Task: estimate the DFT-r2SCAN result for Ta3P5 (space group Cmcm) (ε_biax = -1.5% in the (010) plane).
Answer: cell parameter a 4.851 Å, lattice constant b 11.52 Å, unit cell dimension c 10.62 Å, density 7.813 g/cm3, mean nearest-neighbor separation 2.371 Å and shortest center-to-vertex distance in the Ta coordination polyhedron 2.426 Å

Task: estimate the DFT-PBEsol result for ZrSiGe2O8 (space group Immm) (at 5 GPa) (remark: without LO-TO splitting).
Answer: ω_max(Γ) 891 cm⁻¹

Task: estimate the MS-PBEl result for L12 Ni3Ge (space group Pm-3m) (ε_biax = -4.5% in the (111) plane) (remark: doubtful: the average over energy may be far from the value at the Fermi level itself, and can even change the other way).
Answer: N(E) within ~0.2 eV of EF 0.536 states/eV per atom

Q: What does DFT-PBEsol give for SrSb (space group P63/mmc)?
A: The ΔEf is -0.95 eV atom⁻¹.

Task: estimate the optB88-vdW result for Fe3Ni3Sb2As (space group P-6) (remark: not the ground state).
Answer: N(E) within ~0.2 eV of EF 0.832 states/eV per atom, electron spin polarization in an energy window around EF -38.00 % and largest single-site spin moment (m_max) 2.381 μB

Q: What does DFT (LDA) give for KLiZnS2 (space group I-4m2)?
A: The ΔEf is -1.31 eV atom⁻¹.

Q: What does DFT-PBEsol give for Hf2MnRh (space group P4/mmm) (-1.6% uniaxial strain along [110])?
A: The calculated E_gap is 0.00 eV.

Q: What does DFT (LDA) give for BaSnF4 (space group Amm2)?
A: The calculated E_gap is 3.08 eV.

Q: What does DFT-r2SCAN give for TaAgAl (space group P4/nmm)?
A: The density is 10.22 g/cm3, the mean nearest-neighbor separation is 2.759 Å, the cell parameter a is 3.368 Å, the unit cell dimension c is 9.042 Å and the average distance from the Ag site to its 10 nearest neighbors is 2.898 Å.

Q: What does r²SCAN+SOC give for ordered Rb1.5Na1.5As (space group R-3m)?
A: The calculated E_gap is 0.47 eV.

Q: What does DFT-PBEsol give for Sn7PbO12 (space group P1)?
A: The vL (polycrystal) is 4.617 km s⁻¹, the S-wave velocity of the polycrystalline material is 2.505 km s⁻¹ and the elastic-constant Debye temperature TD is 343.3 K.

Q: What does DFT-PBEsol give for dititanium carbide (space group R-3m)?
A: The N(E) within ~0.2 eV of EF is 0.635 states/eV per atom, the Fermi-surface average of vF is 2.952 10⁵ m/s, the direction-averaged Drude plasma frequency is 3.653 eV, the unscreened plasma energy in the basal plane is 3.960 eV, the unscreened plasma frequency along c is 2.945 eV and the product of resistivity and electron mean free path, averaged over directions is 12.61 10⁻¹⁶ Ω m².

Q: What does rev-vdW-DF2 give for CaSn2S3 (space group I4/mmm)?
A: The volume per atom is 25.0 Å³/atom.

Q: What does DFT-PBEsol give for TaPt2 (space group Immm) (strained +2.4% in shear between [100] and [010])?
A: The N(E) within ~0.2 eV of EF is 0.508 states/eV per atom, the Fermi-surface average of vF is 6.210 10⁵ m/s, the strain energy per atom is 4.576 meV atom⁻¹ and the shear component of the stress tensor is 3.934 GPa.

Q: What does MACE-MPA-0 (machine-learned potential) give for MgCd2Zn3Se6 (space group P3m1)?
A: The volume per atom is 26.4 Å³/atom.

Q: What does DFT-PBEsol give for Li2NiO2 (space group P-3m1) (remark: without LO-TO splitting)?
A: The ω_max(Γ) is 563 cm⁻¹.

Q: What does PET-OMAD-S (machine-learned potential) give for magnesium gallium selenide (space group P-42m)?
A: The second-order elastic constant C44 is 22.12 GPa, the Hill-averaged Poisson ratio is 0.289, the vL (polycrystal) is 3.797 km s⁻¹, the S-wave velocity of the polycrystalline material is 2.070 km s⁻¹ and the elastic-constant Debye temperature TD is 235.6 K.

In experiments on Al (Fm-3m), the volume is 16.41 Å³/atom (diffraction).
Q: What does DFT-r2SCAN give for hcp Al (space group P63/mmc)?
A: The volume per atom is 16.0 Å³/atom.

In the lab, unstrained RuSb2 (orthorhombic marcasite-type, Pnnm) shows a smallest direct gap of 0.79 eV (single crystal, along c, infrared reflectivity).
Task: estimate the DFT-HSE06 result for ruthenium diantimonide (space group Pnnm) (lattice fixed to that of FeSb2).
Answer: calculated min. direct gap 0.920 eV

Q: What does DFT-PBEsol give for Ni2AuSn2 (space group P3m1)?
A: The N(E) within ~0.2 eV of EF is 0.407 states/eV per atom, the Hill shear modulus is 43.70 GPa, the E_Hill is 118.3 GPa, the second-order elastic constant C11 is 193.9 GPa, the second-order elastic constant C12 is 118.3 GPa and the second-order elastic constant C13 is 87.23 GPa.

Task: estimate the rVV10 result for ZrSSe (space group P21/m).
Answer: volume per atom 24.7 Å³/atom

Task: estimate the rVV10 result for Pt3TeO2Se3 (space group Cm).
Answer: incompressibility 49 GPa

Q: What does DFT-PBEsol give for Ta4AlSi (space group I422)?
A: The min. optical phonon freq. at Γ (imag. as negative) is 98.27 cm⁻¹, the ab-plane electron-phonon resistivity at 300 K is 56.65 μΩ cm, the phonon-limited resistivity along the c axis at 300 K is 25.42 μΩ cm, the dimensionless electron–phonon coupling λel-ph is 0.526 and the electron mean free path (EMFP) at 300 K is 3.481 nm.

Q: What does RPA@r²SCAN give for full-Heusler TiPd2Sn?
A: The ΔEf is -0.68 eV atom⁻¹.